When BaTiMnP$_{2}$O in #47 (on the lattice of BaTiMnAs2O) is calculated with DFT-PBEsol, the N(E) within ~0.2 eV of E$_{F}$ is 0.568 states/eV per atom, the degree of spin polarisation around E$_{F}$ is -5.47 % and the highest spin moment of any atom is 2.779 μB.

When MgHfPtZn in #216 (-0.75% biaxial strain in the (001) plane) is calculated with rSCAN, the N(E) within ~0.2 eV of E$_{F}$ is 0.428 states/eV per atom and the ⟨v$_{F}$⟩ is 4.546 10⁵ m/s.

When PdMn$_{7}$ in #225 (-3% biaxial strain in the (001) plane) is calculated with DFT (LDA), the N(E) within ~0.2 eV of E$_{F}$ is 1.335 states/eV per atom, the degree of spin polarisation around E$_{F}$ is 1.62 % and the highest spin moment of any atom is 0.857 μB.

When Cu$_{2}$ZnSnSe$_{3}$Te in #8 (+2.4% biaxial strain in the (001) plane) is calculated with DFT-r2SCAN, the N(E) within ~0.2 eV of E$_{F}$ is 0.051 states/eV per atom, the energy difference ΔE with respect to the unstrained lattice is 5.885 meV/atom and the ⟨σ$_{∥}$⟩ (tension positive) is 1.567 GPa.

When CeCuGe in #194 is calculated with AM05+SOC, the N(E) within ~0.2 eV of E$_{F}$ is 2.899 states/eV per atom, the highest spin moment of any atom is 0.624 μB and the maximum on-site orbital magnetic moment (absolute value) is 0.436 μB. Experimentally, it has an ordered moment of 1.11 μB (for Ce, 1.5 K, neutron powder diffraction).

When B2 NiMn in Pm-3m is calculated with r²SCAN-L, the N(E) within ~0.2 eV of E$_{F}$ is 0.717 states/eV per atom, the ⟨v$_{F}$⟩ is 3.312 10⁵ m/s, the degree of spin polarisation around E$_{F}$ is -56.54 % and the highest spin moment of any atom is 3.697 μB.

When TaNb in Fd-3m is calculated with HSE12s, the N(E) within ~0.2 eV of E$_{F}$ is 1.171 states/eV per atom and the ⟨v$_{F}$⟩ is 6.259 10⁵ m/s.

We ran DFT-r2SCAN on NbCuZn in #187 and found that its N(E) within ~0.2 eV of E$_{F}$ is 0.604 states/eV per atom, its ⟨v$_{F}$⟩ is 3.384 10⁵ m/s, its unscreened plasma energy averaged over polarisation directions is 4.539 eV, its in-plane Drude plasma frequency is 3.156 eV, its Drude plasma frequency for light polarized along c is 6.472 eV and its ⟨ρλ⟩ (orientational average) is 10.62 10⁻¹⁶ Ω m².

We ran r²SCAN+D3(BJ)-ATM+SOC on Nb$_{2}$AuC in #166 (+1.5% biaxial strain in the (10-10) plane) and found that its N(E) within ~0.2 eV of E$_{F}$ is 0.499 states/eV per atom, its ⟨v$_{F}$⟩ is 4.840 10⁵ m/s, its energy difference ΔE with respect to the unstrained lattice is 7.347 meV/atom and its ⟨σ$_{∥}$⟩ (tension positive) is 5.258 GPa.

When YSc$_{2}$GaN in #123 is calculated with DFT-HSE06, the N(E) within ~0.2 eV of E$_{F}$ is 0.378 states/eV per atom.

We ran DFT (LDA) on RhIn2 in Fm-3m and found that its N(E) within ~0.2 eV of E$_{F}$ is 0.501 states/eV per atom, its ⟨v$_{F}$⟩ is 8.646 10⁵ m/s, its isotropic shear modulus μ (Hill approximation) is 32.29 GPa, its modulus of elasticity (Hill average) is 88.80 GPa, its stiffness matrix element C11 is 160.2 GPa and its stiffness matrix element C12 is 97.47 GPa.

When ZrGa in #123 is calculated with DFT (LDA), the N(E) within ~0.2 eV of E$_{F}$ is 0.644 states/eV per atom and the ⟨v$_{F}$⟩ is 5.639 10⁵ m/s.

When ZrAgSi in #187 is calculated with TPSS, the N(E) within ~0.2 eV of E$_{F}$ is 0.517 states/eV per atom and the ⟨v$_{F}$⟩ is 2.809 10⁵ m/s.

We ran DFT (LDA) on Ta$_{3}$W$_{5}$ in #229 and found that its N(E) within ~0.2 eV of E$_{F}$ is 0.440 states/eV per atom.

When NaBaTi$_{2}$O$_{6}$ in #123 is calculated with BEEF-vdW, the N(E) within ~0.2 eV of E$_{F}$ is 0.524 states/eV per atom.

When YCu2Ga2 in I4/mmm is calculated with DFT-HSE06, the N(E) within ~0.2 eV of E$_{F}$ is 0.369 states/eV per atom.

We ran DFT (LDA) on Heusler ZrNi$_{2}$In in #225 and found that its N(E) within ~0.2 eV of E$_{F}$ is 0.809 states/eV per atom and its ⟨v$_{F}$⟩ is 3.396 10⁵ m/s.

We ran DFT-r2SCAN on FeRh$_{2}$In in #123 (-4.5% uniaxial strain along [100]) and found that its N(E) within ~0.2 eV of E$_{F}$ is 0.401 states/eV per atom, its ⟨v$_{F}$⟩ is 4.738 10⁵ m/s, its degree of spin polarisation around E$_{F}$ is -22.99 %, its highest spin moment of any atom is 3.457 μB, its energy difference ΔE with respect to the unstrained lattice is 9.214 meV/atom and its uniaxial tensile stress (negative in compression) is -6.676 GPa.

When ordered HgSi$_{0.25}$Ge$_{0.75}$ in #160 is calculated with r²SCAN+SOC, the N(E) within ~0.2 eV of E$_{F}$ is 0.431 states/eV per atom.

When B2 TiCo is calculated with DFT (LDA), the N(E) within ~0.2 eV of E$_{F}$ is 1.330 states/eV per atom, the ⟨v$_{F}$⟩ is 3.248 10⁵ m/s and the highest spin moment of any atom is 0.000 μB.

We ran SCAN on Ir$_{2}$PdGa$_{3}$ in #123 (+1.5% shear strain between [100] and [001]) and found that its N(E) within ~0.2 eV of E$_{F}$ is 0.213 states/eV per atom.

When HfGaAs in P4/nmm is calculated with DFT-PBEsol, the N(E) within ~0.2 eV of E$_{F}$ is 0.563 states/eV per atom, the isotropic shear modulus μ (Hill approximation) is 47.08 GPa, the modulus of elasticity (Hill average) is 124.2 GPa, the stiffness matrix element C11 is 188.0 GPa, the stiffness matrix element C12 is 109.1 GPa and the stiffness matrix element C13 is 69.02 GPa.

When Ag$_{3}$Al in #25 (on the lattice of Ag3In) is calculated with optB88-vdW (remark: doubtful: it relaxed to a cell whose proportions differ from the given one's by over 8%), the N(E) within ~0.2 eV of E$_{F}$ is 0.339 states/eV per atom and the ⟨v$_{F}$⟩ is 8.948 10⁵ m/s.

When NbSnS$_{2}$Se$_{2}$ in #187 is calculated with TASK, the N(E) within ~0.2 eV of E$_{F}$ is 0.621 states/eV per atom.

We ran DFT-PBEsol on TiAl$_{2}$ in #11 (remark: doubtful: it relaxed to a cell whose proportions differ from the given one's by over 8%) and found that its N(E) within ~0.2 eV of E$_{F}$ is 0.718 states/eV per atom, its unscreened plasma energy averaged over polarisation directions is 3.636 eV and its ⟨ρλ⟩ (orientational average) is 13.36 10⁻¹⁶ Ω m².

We ran r²SCAN-L on AgLaY in Cmcm (on the lattice of MgLaY) and found that its N(E) within ~0.2 eV of E$_{F}$ is 1.282 states/eV per atom.

We ran DFT (LDA) on CdZn2WAs4 in I-42m and found that its N(E) within ~0.2 eV of E$_{F}$ is 0.221 states/eV per atom.

We ran MS2 on LaZnGe in #191 and found that its N(E) within ~0.2 eV of E$_{F}$ is 0.653 states/eV per atom.

We ran PBEsol+SOC on Lu$_{4}$Ir$_{2}$AgAuC$_{2}$ in #139 and found that its N(E) within ~0.2 eV of E$_{F}$ is 0.278 states/eV per atom.

When Ti$_{2}$CSb in #166 is calculated with WC, the N(E) within ~0.2 eV of E$_{F}$ is 0.850 states/eV per atom and the ⟨v$_{F}$⟩ is 3.792 10⁵ m/s.

We ran optPBE-vdW on LaYPd$_{2}$ in #123 and found that its N(E) within ~0.2 eV of E$_{F}$ is 0.840 states/eV per atom and its ⟨v$_{F}$⟩ is 4.486 10⁵ m/s.

We ran HISS on TaCoGe in #129 and found that its N(E) within ~0.2 eV of E$_{F}$ is 0.233 states/eV per atom.